We ran PBE+U on SnMn₅La₃O₁₄ (P321, #150) and found that its net spin moment is 0.87 μB per atom.

When Ba2ScNbO6 (Pmm2) is calculated with r2SCAN, the electron band mass is 0.86 m_0.

When Li2Hg2Sn2Sb3As (Fmm2) is calculated with SevenNet-l3i5 (machine-learned potential) (remark: without LO-TO splitting), the highest phonon wavenumber at q = 0 (without LO–TO splitting) is 222 cm⁻¹.

When ordered Si₀.₁₂₅Ge₀.₈₇₅ (Pmm2, #25) (applied [100]–[010] shear of +2.25%) is calculated with RPBE (remark: without LO-TO splitting), the highest phonon wavenumber at q = 0 (without LO–TO splitting) is 362 cm⁻¹.

When ordered Hf₀.₂₅Zr₀.₅Ti₀.₂₅Si (Pmm2, #25) (P = 12 GPa) is calculated with LDA, the DOS near E_F (about ±0.2 eV) is 0.452 states/eV per atom.

When CLYC (YLiCs₂Cl₆) (under uniaxial strain of -0.8% in the [001] direction) is calculated with PET-OMat-S (machine-learned potential), the E_strain is 0.072 meV per atom and the uniaxial normal stress (compression negative) is -0.104 GPa.

We ran r²SCAN+D3(BJ) on CdI2-type HfS₂ and found that its density ρ is 6.054 g/cm3, its mean NN distance is 2.534 Å, its lattice parameter a is 3.620 Å, its lattice constant c is 5.864 Å and its mean distance d_avg of the 3 nearest atoms from the S site is 2.534 Å. In the lab, it shows a density of 6 g/cm³ (hexagonal) and a = 3.622, c = 5.88 Å (C6).

We ran LDA on Cd5ZnS5Se (P2) (+3% uniaxial strain along [001]) and found that its electron band mass is 0.09 m_0.

When HgK₂O₂ (I4/mmm, #139) (biaxially strained by -1% in the (110) plane) is calculated with PBE, the cell volume per atom is 21.4 Å³ per atom. In the lab, unstrained HgK2O2 (I4/mmm) shows a volume of 21.47 Å³/atom (diffraction).

When ordered In₀.₇₅Ga₀.₂₅As (R3m, #160) (under uniaxial strain of +2.4% in the [0001] direction) is calculated with PBE, the strain averaged over the two transverse directions is -0.497 %.

When Cs₃SbAsBr₉ (P3m1, #156) (lattice fixed to that of Cs₃SbAsI₉) is calculated with TPSS, the electron band mass is 0.79 m_0.

When MnNbSi (P6̄2m, #189) is calculated with LDA, the net spin moment is 0.17 μB per atom.